First-principles data

Calculations on AgCuO4 (Imma) (-1% strain applied along the [010] axis) with PBE yield a largest O–ligand distance in the first coordination shell of 2.075 angstrom and a mean strain normal to the load axis of 0.214 %.

With PBE, we obtain for ScZn3Ag4 (Im-3m) a V/N of 17.3 Å³ per atom.

Calculations on CoPd3GeSi3 (Pm) (+2% equibiaxial strain in (001)) with PBEsol yield a mean density of states in a window of roughly ±0.2 eV centred on E_F of 0.284 states/eV per atom, an E_strained − E_unstrained of 8.063 meV per atom and a ⟨σ_∥⟩ (tension positive) of 4.552 GPa.

Calculations on Mo3TaS6Se2 (P3m1) with r2SCAN yield a mean density of states in a window of roughly ±0.4 eV centred on E_F of 0.172 states/eV per atom.

With r2SCAN, we obtain for LaAgSb2 (P4/nmm) (-1.2% biaxial strain in the (100) plane) a lattice parameter c of 10.93 angstrom, a calculated density of 7.703 g cm⁻³, a mean distance to the closest neighbouring atom of 3.025 angstrom, a shortest bond length from Sb to its first coordination sphere of 2.859 angstrom, a largest Sb–ligand distance in the first coordination shell of 3.421 angstrom and a perpendicular strain ε_⊥ along the (100) normal of 0.895 %. Measurements on unstrained LaAgSb2 (tetragonal high-temperature phase, P4/nmm) find a = 4.39, c = 10.84 Å.

With PBE+D3(BJ), we obtain for ZrMoS4 (P-6m2) a calculated density of 4.533 g cm⁻³, a mean distance to the closest neighbouring atom of 2.483 angstrom, an a-axis length of 3.335 angstrom, a lattice parameter c of 12.00 angstrom and a mean bond length between the Zr site and its 6 nearest neighbours of 2.522 angstrom.

Calculations on α-titanium aluminum carbide 312 (-1% equibiaxial strain in (0001)) with r2SCAN yield a V/N of 12.5 Å³ per atom.

With PBE+D3(BJ), we obtain for zirconium diselenide (P-3m1) (external pressure of 3 GPa) a V/N of 22.6 Å³ per atom.

Calculations on sodium selenite (P321) (ε_biax = +2.25% in the (0001) plane, all other strains zero) with HSE06@PBE yield a calculated energy gap of 5.36 eV.

With PBEsol, we obtain for SrTaNb2O6 (Amm2) a V/N of 12.5 Å³ per atom.

With PBE+D3(BJ), we obtain for WSTe (P-6m2) (ε_biax = +2.4% in the (0001) plane, all other strains zero) a lowest zone-centre optic mode frequency (negative when imaginary) of 27.19 cm⁻¹.

With revPBE, we obtain for Au4NiIn2Sn (Pmm2) (remark: doubtful: the k-mesh, or the interpolation on it, may be too coarse) a mean density of states in a window of roughly ±0.2 eV centred on E_F of 0.446 states/eV per atom.

Calculations on Sc2TaNbO8 (P2) with r2SCANh yield a calculated minimum direct band gap of 5.041 eV.

With PBE, we obtain for Fe2Co2N (P4/mmm) (at 2.5 GPa) a net magnetic moment μ of 1.58 μB/atom.

With LDA, we obtain for Al2B4N3P3 (Amm2) a directionally averaged hole effective mass (harmonic mean) of 0.545 m_0.

With PBE, we obtain for a two-dimensional crystal of W3S4Se2 (uniaxially strained by -1.5% along a shortest lattice vector) (remark: doubtful) an electron affinity χ of 3.26 eV.

Calculations on MnFeAgGe (F-43m) with PBEsol yield a calculated density of 8.860 g cm⁻³, a mean distance to the closest neighbouring atom of 2.608 angstrom, an a-axis length of 6.022 angstrom and a mean bond length between the Fe site and its 8 nearest neighbours of 2.608 angstrom.

With PBE, we obtain for CsAgO (Cmcm) a calculated energy gap of 1.46 eV.

Calculations on calcium carbonate (Pnma) (+2% equibiaxial strain in (010)) with PET-OMat-S (machine-learned potential) yield a V/N of 13.2 Å³ per atom. Experiment gives unstrained CaCO3 (Pnma) a volume of 12.53 Å³/atom (diffraction).

Calculations on CaSc2Sn2 (P4mm) with PET-OMAD-S (machine-learned potential) yield a formation energy of -0.30 eV per atom.

With r2SCAN, we obtain for a two-dimensional crystal of magnesium bromide a directionally averaged hole effective mass (harmonic mean) of 1.373 m_0.

With PBEsol, we obtain for SrCaPbTiO6 (I-4) (-0.75% equibiaxial strain in (001)) a V/N of 12.6 Å³ per atom.

With PBE, we obtain for ZrV3O8 (C2/m) (-3% uniaxial strain along [010]) a net magnetic moment μ of 0.25 μB/atom.

Calculations on NaHgFeF6 (P321) with r2SCAN yield a max. atomic spin moment m_s of 4.280 μB.

Calculations on AlPO4 (I-4) with PBE yield a ⟨ε_∞⟩ of 2.148, a mean long-wavelength refractive index of 1.466 and a birefringence (n_e − n_o) of 0.000. In the lab, AlPO4 (P3221) shows an electronic permittivity of 2.32 (in the basal plane, optical value quoted from Weber's handbook). In the lab, AlPO4 (berlinite, P3121) shows a refractive index of 1.524 (at 589 nm).

With PBE, we obtain for B8 iron(II) oxide (+3% strain applied along the [11-20] axis) a V/N of 9.7 Å³ per atom. Experimentally, unstrained FeO (R-3m) has a volume of 10.04 Å³/atom (12 K, diffraction).

Calculations on HfZrW3Ti3Si8 (Pmm2) (-1.2% equibiaxial strain in (001)) with PBE yield a V/N of 15.6 Å³ per atom.

With optB88-vdW, we obtain for Co4SiGe3 (Pm) (on the lattice of Pt4SiGe3) a calculated energy gap of 0.00 eV.

Calculations on B2 RuAl (Pm-3m) with PET-MAD-S 1.6 (machine-learned potential) (remark: without LO-TO splitting) yield a highest-frequency Γ mode without LO–TO splitting of 320 cm⁻¹.

With PET-OMat-S+D3(BJ) (machine-learned potential), we obtain for Al4PAs3 (R3m) a bulk modulus B_0 of 76 GPa.

Calculations on GaAl4P5 (R3m) with PET-OMat-S (machine-learned potential) yield a lowest zone-centre optic mode frequency (negative when imaginary) of 65.26 cm⁻¹.

Calculations on Ge2STe (P4/mmm) with r2SCAN (remark: without LO-TO splitting) yield a highest-frequency Γ mode without LO–TO splitting of 112 cm⁻¹.